Calculated properties

Task: estimate the DFT (PBEsol) result for AlNiCo<sub>2</sub> (P4/mmm).
Answer: mean density of states in a window of roughly ±0.4 eV centred on E<sub>F</sub> 1.181 states/eV per atom, spin polarization ratio near the Fermi energy -61.63 % and largest atomic spin magnetic moment 1.336 Bohr magnetons

Q: What does hybrid DFT (HSE06) give for a neutral vacancy on the copper sublattice in AlCu<sub>2</sub>Ni<sub>6</sub>Ca<sub>3</sub> (C2/m) (36-atom simulation cell)?
A: The mean density of states in a window of roughly ±0.4 eV centred on E<sub>F</sub> is 0.355 states/eV per atom.

Q: What does DFT (PBEsol) give for the (10-10) surface of NiRh<sub>2</sub> (P-3m1) (slab thickness = 9.1 Å)?
A: The WF is 4.97 eV.

Q: What does hybrid DFT (HSE06) give for Bi<sub>2</sub>SeO<sub>6</sub> (Ccce)?
A: The formation energy per atom is -0.95 eV per atom.

Task: estimate the vdW-DF2 result for the (010) surface of CsC (Pnma) (slab thickness = 7.4 Å) (remark: doubtful: the cells may differ in a second way, such as a distortion that only some of them made, so their differences needn't come from the stated change).
Answer: electron affinity 1.73 eV

Q: What does DFT (PBEsol) give for Ba<sub>3</sub>SiS<sub>5</sub> (P-43m)?
A: The formation energy per atom is -1.68 eV per atom.

Task: estimate the HSE03 result for the (100) surface of IrBa<sub>2</sub>O<sub>4</sub> (I4/mmm) (slab thickness = 4.0 Å).
Answer: calculated energy gap 0.00 eV
Experimentally, IrBa2O4 (I4/mmm) has a band gap of 0.11 eV (film, 295 K, optical absorption edge).

Task: estimate the DFT (LDA) result for CsKIn3 (I4/mmm) (remark: doubtful: it includes the strain energy of another functional's geometry).
Answer: enthalpy of mixing ΔH<sub>mix</sub> from the I4/mmm end members Cs<sub>2</sub>In<sub>3</sub> and K<sub>2</sub>In<sub>3</sub> 13.80 meV per atom

Q: What does DFT (PBEsol) give for Sc6Au5Ga (Cmmm)?
A: The mean density of states in a window of roughly ±0.4 eV centred on E<sub>F</sub> is 0.763 states/eV per atom, the G<sub>H</sub> is 35.53 GPa, the Young's modulus (Voigt–Reuss–Hill average) is 96.31 GPa, the polycrystalline Poisson's ratio ν (Hill average) is 0.355, the longitudinal wave velocity of the polycrystalline aggregate is 4.034 km/s and the S-wave velocity of the polycrystalline material is 1.912 km/s.

Q: What does r2SCAN+D3(BJ) give for the (101) surface of CuAg (P4/nmm) (slab thickness = 8.3 Å) (remark: doubtful: it includes the strain energy of another functional's geometry)?
A: The surface energy per unit area is 1.74 J m⁻².

Q: What does TASK give for the (100) surface of Ag<sub>2</sub>MgGeSe<sub>4</sub> (I-4) (slab thickness = 14.8 Å)?
A: The ionization potential is 6.30 eV.

Q: What does DFT (r2SCAN) give for the (111) surface of Ni<sub>8</sub>N (Fm-3m) (slab thickness = 8.2 Å)?
A: The WF is 5.13 eV.

Task: estimate the BEEF-vdW result for Ge<sub>7</sub>C (Pmm2).
Answer: mean density of states in a window of roughly ±0.4 eV centred on E<sub>F</sub> 0.075 states/eV per atom

Q: What does hybrid DFT (HSE06) give for a gold-on-nickel substitution (6-fold site) in AlNiHf (P-62m) (1-in-9 replacement)?
A: The mean density of states in a window of roughly ±0.4 eV centred on E<sub>F</sub> is 0.284 states/eV per atom.

Q: What does TM give for Au4Ag3In2 (C2/m)?
A: The calculated energy gap is 0.00 eV.

Task: estimate the r2SCAN+rVV10 result for the (110) surface of Ni<sub>2</sub>Sc<sub>3</sub>Mg (P4/mmm) (slab thickness = 8.9 Å).
Answer: WF 3.51 eV

Q: What does r2SCAN+D3(BJ) give for As substituting for Se (site 1 of 5) in Mg2Cd3Se5 (Cm) (1 in 15) (remark: doubtful: it includes the strain energy of another functional's geometry)?
A: The substitution energy E<sub>sub</sub> is 2.56 eV.

Task: estimate the optPBE-vdW result for the (11-20) surface of SnHf<sub>4</sub>C<sub>2</sub>Se (P-6m2) (slab thickness = 5.0 Å) (remark: doubtful: it includes the strain energy of another functional's geometry).
Answer: surface energy per unit area 2.12 J m⁻²

Task: estimate the DFT (PBEsol) result for PtLi<sub>3</sub>NaO<sub>4</sub> (Cm).
Answer: atomic volume 11.3 Å³/atom

Task: estimate the DFT (r2SCAN) result for the (100) surface of In<sub>8</sub>Au<sub>3</sub>Pd<sub>2</sub> (Cmmm) (slab thickness = 9.2 Å).
Answer: WF 4.13 eV

Task: estimate the DFT (r2SCAN) result for an antimony-on-selenium substitution in CoK<sub>5</sub>SeO<sub>2</sub> (P4/mmm) (1-in-4 replacement).
Answer: cell parameter a 5.355 angstrom, c lattice constant 8.802 angstrom, average nearest-neighbor distance at the 12-coordinate dopant site 3.612 angstrom and change in average atomic volume 3.109 %

Q: What does DFT (r2SCAN) give for a platinum-on-copper substitution in Al<sub>2</sub>CuNiCo (P3m1) (1-in-6 replacement)?
A: The substitution energy E<sub>sub</sub> is -1.12 eV.

Task: estimate the DFT (PBEsol) result for Fe<sub>2</sub>Ce<sub>2</sub>O<sub>3</sub>S<sub>2</sub> (I4/mmm).
Answer: atomic volume 13.6 Å³/atom

Q: What does hybrid DFT (HSE06) give for the (110) surface of Nb<sub>2</sub>HfCN<sub>2</sub> (I4mm) (slab thickness = 8.9 Å)?
A: The WF is 2.90 eV.